Computed values

Cs₂Pb₂Br₅I (space group Cmmm, orthorhombic)
functional: LDA
volume: 39.7 Å³ per atom

GeWO5 (space group I4mm), at 4.5 GPa
functional: PET-MAD-S 1.6 (machine-learned potential)
volume: 15.5 Å³ per atom

B1 scandium mononitride
functional: PBEsol
volume: 11.2 Å³ per atom
experiment: volume 11.46 Å³/atom (diffraction)

rutile TiO2 (space group P42/mnm), at 12 GPa
functional: PET-OMat-S (machine-learned potential)
volume: 10.2 Å³ per atom
experiment: TiO2 (P42/mnm) at ambient pressure: volume 10.40 Å³/atom (diffraction)

RuNiGe₂ (space group P2₁/m, monoclinic), under biaxial strain of +1.2% in the (001) plane
functional: PBEsol
volume: 14.0 Å³ per atom

RuSi₂ (space group Fm3̄m, cubic)
functional: PBE
volume: 15.3 Å³ per atom

Nb3AsP2 (space group C2), +0.8% biaxial strain in the (100) plane
functional: PET-OMAD-S (machine-learned potential)
volume: 16.3 Å³ per atom

Li₂BiSbO₆ (space group R3, rhombohedral), under biaxial strain of -0.8% in the (0001) plane
functional: PET-OMAD-S (machine-learned potential)
volume: 11.8 Å³ per atom

ordered WSe₁.₂₅Te₀.₇₅ (space group P3m1, trigonal)
functional: PBE+D3(BJ)
volume: 21.4 Å³ per atom

Ni (space group Fm-3m)
functional: WC
volume: 10.5 Å³ per atom
experiment: volume 10.94 Å³/atom (diffraction)

ordered In₀.₂₅Al₀.₇₅Sb (space group Amm2, orthorhombic)
functional: PBE
volume: 31.7 Å³ per atom

InAlSb2 (space group P3m1)
functional: PBEsol
volume: 31.8 Å³ per atom

ordered WS₁.₅Se₀.₅ (space group P3m1, trigonal)
functional: GFN1-xTB (tight binding)
volume: 17.4 Å³ per atom

Li6O2ClBr (space group P4/mmm), -2% biaxial strain in the (001) plane
functional: r2SCAN
volume: 11.6 Å³ per atom

CaZrTa₂O₈ (space group C2, monoclinic), under biaxial strain of -1% in the (100) plane
functional: MACE-MPA-0 (machine-learned potential)
volume: 12.0 Å³ per atom

SnPb3 (space group P3m1), at 0.5 GPa
functional: LDA
volume: 37.2 Å³ per atom